[DFT-r2SCAN] AgTi₃ (No. 129): average volume per atom = 17.2 Å3/atom [measured: AgTi3 (P4/mmm): volume = 17.31 Å³/atom (diffraction)]
[DFT-r2SCAN] AgIn3As2Te2 (P-4m2): calculated density = 5.71 g cm⁻³, energy above the lowest-energy combination of other phases = 11 meV per atom, cohesive energy (E_coh) = 2.91 eV per atom, D(E_F) = 0.00 per eV per atom
[phonons alone in r2SCAN, at 300 K] GaCu₅Pd₂ (No. 55): electron MFP at 300 K (r²SCAN, incl. SOC correction if any) = 24.8 nm, r2SCAN electron-phonon resistivity at 300 K, SOC-corrected where applicable = 6.75 μΩ·cm
[DFT-r2SCAN] SnHgCu₂TeS₃ (No. 8): formation energy from the elements = -0.31 eV per atom
[DFT-r2SCAN] InBa₃ (No. 62), (100)-oriented surface (remark: perhaps lowered by a distortion): surface energy per unit area = 0.36 J m⁻²
[DFT-r2SCAN] Fe3Co4Ge2 (P-3m1), (10-10) surface: surface energy per unit area = 2.15 J m⁻²
[Ziman's formula (on r2SCAN's electron-phonon coupling, with PBEsol's spin-orbit correction)] TlBe₂Zr₂ (No. 65): temperature coefficient of the phonon-limited resistivity at 300 K (r2SCAN, with any spin-orbit correction) = 0.399 % per K
[Boltzmann equation in r2SCAN, with O's mass set to 21] Zr₈O₂N₃ (No. 166), temperature: 300, mass of: O, mass: 21.0 (remark: without scattering by electrons; metallic, and in good metals electrons carry most of the heat; the lattice part leaves out scattering by electrons, so may be too high): b-direction κ_ph at 300 K from the Peierls–Boltzmann equation at the r²SCAN level, with one element assigned a different atomic mass = 17.94 W/mK, phonon thermal conductivity in the c direction at 300 K from the BTE with r2SCAN force constants and one element assigned a different mass = 11.24 W/mK
[r2SCAN+rVV10] GaAuZnS₃ (No. 1): calculated density = 5.78 g cm⁻³, energy above the lowest-energy combination of other phases = 97 meV per atom, cohesive energy (E_coh) = 3.56 eV per atom
[DFT-PBEsol] RhSc₃Si₃ (No. 62), wavelength: 555, thickness: 200: b* color value (+ yellow, − blue) = 0.0, C* = 1, solar absorptivity of a planar surface = 48 %, daylight transmittance at a film thickness of 200 nm = 0.00 %, width of the hyperbolic energy window = 0.00 eV, difference in reflectivity between polarization directions at a wavelength of 555 nm = 8 points
[DFT-r2SCAN] Ga₂Ca₂O₅ (No. 61), (111)-oriented surface: E_vac − E_VBM = 5.84 eV
[DFT-r2SCAN] GaAl2P3 (P3m1): calculated density = 2.93 g cm⁻³, energy above the lowest-energy combination of other phases = 2 meV per atom, cohesive energy (E_coh) = 4.04 eV per atom